| formula | space group | system | method | remark | result | measured |
|---|---|---|---|---|---|---|
| monoclinic InAlO3 | Cm | +1.6% biaxial strain in the (010) plane | HSE06@PBE | - | calculated smallest direct gap 3.550 eV | - |
| orthorhombic potassium metaantimonate | Pnma | +2.4% biaxial strain in the (100) plane, other dimensions held | HSE06@PBE | doubtful: a single step from semilocal orbitals may not be sound here | calculated band gap 0.37 eV | - |
| monoclinic ordered Sn0.5Ge0.25Si0.25O2 | C2 | +0.75% biaxial strain in the (100) plane | SevenNet-0 (machine-learned potential) | - | energy relative to the unstrained cell 0.135 meV/atom; mean in-plane stress, positive in tension 0.175 GPa | - |
| trigonal Ge3Ta5C5Sn3 | P3m1 | - | rev-vdW-DF2 | - | volume 17.8 Å³/atom | - |
| R-manganese(IV) oxide | - | +1.5% biaxial strain in the (001) plane | PBE | - | net magnetic moment 0.00 μB/atom | - |
| trigonal Zr3Si5C8 | P3m1 | - | PBE | - | volume 12.7 Å³/atom | - |
| tetragonal titanium(IV) oxide | P4_2/mnm | on the lattice of SnO2 | PBE | - | calculated smallest direct gap 1.499 eV | unstrained TiO2 (anatase, I41/amd): smallest direct gap = 3.98 eV (experiment quoted from earlier work) |
| rhombohedral ordered Y2S1.5Te1.5 | R3m | on the lattice of Bi4S3Te3 | PBE+D3(BJ) | - | calculated band gap 0.61 eV | - |
| orthorhombic ordered Hf0.5Zr0.5GeO4 | Pmm2 | at 8 GPa | GLLB-SC | - | calculated band gap 3.03 eV | - |
| hexagonal lanthanum tribromide | - | +2.4% biaxial strain in the (0001) plane, other dimensions held | PBEsol | - | lowest optical phonon at the zone centre (negative if imaginary) 66.82 cm⁻¹; mean electronic relative permittivity 4.471; long-wavelength refractive index (mean over directions) 2.115; birefringence (extraordinary less ordinary index) 0.115 | LaBr3 (P63/m): refractive index = 2.05 (Ce-doped) |
| zinc-blende cadmium(II) sulfide | F-43m | - | r²SCAN | - | bulk modulus 61 GPa | CdS (greenockite, P63mc): bulk modulus = 60.7 GPa (single crystal, 298 K, adiabatic, constant electric field) |
| Na2SO | P31m | - | B3LYP | - | calculated band gap 2.79 eV | - |
| CoF2 | P42/mnm | -3.6% biaxial strain in the (001) plane | r²SCAN | - | net magnetic moment 0.00 μB/atom | - |
| tetragonal ordered Sn0.125Ge0.125Si0.75 | P-42m | - | PBEsol | - | formation energy 0.07 eV/atom | - |
| layered hexagonal aluminium nitride | P6_3/mmc | +1.5% biaxial strain in the (10-10) plane | PBE | doubtful | static dielectric constant 239.6 | unstrained AlN (wurtzite, P63mc): static permittivity = 9.14 (average) |
| monoclinic PtNiGeSi | Pm | +3% biaxial strain in the (001) plane | PBEsol | - | density of states within about 0.2 eV of the Fermi level 0.331 states/eV per atom | - |